Compound & Space group & System & Functional & Volume per atom [Å³/atom] & observed \\
\hline
orthorhombic ordered WGe$_{0.2}$Si$_{1.8}$ & #42 & - & MACE-MPA-0 (machine-learned potential) & 13.7 & - \\
orthorhombic ordered Mg$_{0.75}$Hg$_{0.25}$O & #65 & - & PET-OMAD-S (machine-learned potential) & 10.7 & - \\
cubic perovskite KSnI3 & Pm-3m & - & WC & 47.2 & - \\
trigonal ordered InSe$_{0.25}$S$_{0.75}$ & #156 & - & PET-OMat-S+D3(BJ) (machine-learned potential) & 27.1 & - \\
hexagonal PdCo$_2$RuGe$_2$ & #187 & at a pressure of 10 GPa & GGA-PBE & 12.8 & - \\
WNbSe3Te & P3m1 & - & rev-vdW-DF2 & 22.3 & - \\
trigonal Zr$_4$Al$_2$CN & #164 & - & GGA-PBEsol & 16.6 & - \\
monoclinic NbSb$_2$ & #12 & (010)-plane biaxial strain: -2.4% & r²SCAN & 22.2 & unstrained NbSb2 (C2/m): volume 22.25 Å³/atom (130 K, diffraction) \\
GeScSbTe4 & I-4m2 & +0.75% uniaxial strain along [001] & LDA & 29.5 & - \\
monoclinic Ga$_5$AlN$_2$P$_4$ & #8 & uniaxial strain ∥ [010]: -1% & GGA-PBEsol & 16.8 & - \\
tetragonal SrZnO$_2$ & #123 & - & GGA-PBE & 14.3 & SrZnO2 (Pnma): volume 13.90 Å³/atom (diffraction) \\
trigonal Al$_4$ZrC$_4$ & #164 & uniaxial strain ∥ [1$\bar{1}$00]: -2% & GGA-PBE & 11.8 & - \\